DFT results

Q: What does DFT-PBE give for RuNi2Cu (Cmmm) (constrained to the CoNi2Cu lattice)?
A: The near-Fermi-level density of states (DOS, window half-width ≈ 0.2 eV) is 1.229 states/eV per atom, the avg. Fermi velocity vF is 2.671 10⁵ m/s and the maximum local spin moment is 0.000 Bohr magnetons.

Task: estimate the rVV10 result for AlBP2 (P-3m1).
Answer: near-Fermi-level density of states (DOS, window half-width ≈ 0.2 eV) 0.312 states/eV per atom

Q: What does DFT (LDA) give for ordered IrGe0.25Si0.75 (R3)?
A: The mass density is 14.34 g/cm^3, the mean nearest-neighbour distance is 2.472 Å, the lattice parameter a is 6.698 Å, the unit-cell parameter c is 8.278 Å and the average Ir-site bond length (13 nearest neighbors) is 2.735 Å.

Task: estimate the revTPSS result for Tl3TaSe4 (I-43m).
Answer: conduction-band effective mass 0.57 m_e

Q: What does DFT-r2SCAN give for IrMoO5 (Amm2) ((001) plane strained biaxially by +2.4%)?
A: The near-Fermi-level density of states (DOS, window half-width ≈ 0.2 eV) is 0.278 states/eV per atom, the E_strained − E_unstrained is 24.19 meV atom⁻¹ and the mean biaxial stress (tension positive) is 12.04 GPa.

Task: estimate the DFT-PBEsol result for Li2MgZrO4 (I-4m2) (under uniaxial strain of +1.6% in the [001] direction, other dimensions fixed).
Answer: E_strained − E_unstrained 0.837 meV atom⁻¹ and uniaxial stress (tension positive) 1.696 GPa

Q: What does optB88-vdW give for W2Si (I4/mcm)?
A: The theoretical Eg is 0.0 eV.

Task: estimate the DFT-PBEsol result for TiMo3 (Cmmm).
Answer: min. optical phonon freq. at Γ (imag. as negative) 110.9 1/cm

Q: What does DFT-PBE give for Ga5SbP4As2 (Cm) (remark: doubtful: it includes the strain energy of another functional's geometry)?
A: The formation energy per atom is -0.2 eV/atom.

Q: What does DFT (LDA) give for marcasite FeS2 (Pnnm)?
A: The volume per atom is 13 Å³/atom.
When it is measured, the volume is 13.61 Å³/atom (diffraction).

Q: What does MACE-MPA-0 (machine-learned potential) give for SnPb3Ge4 (Pmm2) (remark: without LO-TO splitting)?
A: The highest-frequency Γ mode without LO–TO splitting is 169 1/cm.

Task: estimate the DFT (LDA) result for hcp Tm ((0001) plane strained biaxially by +3%).
Answer: lattice parameter a 3.511 Å, unit-cell parameter c 5.558 Å, mass density 9.455 g/cm^3, mean nearest-neighbour distance 3.440 Å, shortest Tm–neighbor distance in the first coordination shell 3.440 Å and longest center-to-vertex distance in the Tm coordination polyhedron 3.511 Å
Experiment gives unstrained Tm (P63/mmc) a density of 9.32 g/cm³. Experiment gives unstrained Tm (hcp, P63/mmc) a = 3.52, c = 5.56 Å.

Q: What does DFT-PBE give for Ni8In3Bi (P-6m2)?
A: The lattice parameter a is 4.350 Å, the unit-cell parameter c is 10.63 Å, the mass density is 9.754 g/cm^3, the mean nearest-neighbour distance is 2.542 Å, the shortest In–neighbor distance in the first coordination shell is 2.511 Å and the longest center-to-vertex distance in the In coordination polyhedron is 2.830 Å.

Q: What does MACE-MPA-0 (machine-learned potential) give for WAs2 (P63/mmc)?
A: The volume per atom is 19 Å³/atom.

Q: What does DFT-PBEsol give for In2AlN2As (Pm) (+1.6% (010) biaxial strain, out-of-plane dimension fixed)?
A: The near-Fermi-level density of states (DOS, window half-width ≈ 0.4 eV) is 0.138 states/eV per atom, the E_strained − E_unstrained is 6.164 meV atom⁻¹ and the mean biaxial stress (tension positive) is 3.370 GPa.

Task: estimate the PET-OMat-S (machine-learned potential) result for Fe2PI (R-3m).
Answer: volume per atom 16 Å³/atom